r2SCAN meta-GGA gives the zirconium nickel antimonide ZrNi₄Sb (No. 216) a calculated band gap Eg of 0.0 eV.
r2SCAN meta-GGA gives intermetallic PtCuZn (No. 156) a calculated band gap Eg of 0.0 eV.
Experiment gives RbIO3 (R3m) an optical gap of 4.0 eV (at an unstated temperature). GW (G0W0@r2SCAN) gives rubidium iodate (RbIO₃) (No. 160) a calculated band gap Eg of 5.1 eV.
GW (G0W0@r2SCAN) gives the potassium mercury arsenide K₄HgAs₂ (No. 166) a calculated band gap Eg of 1.9 eV.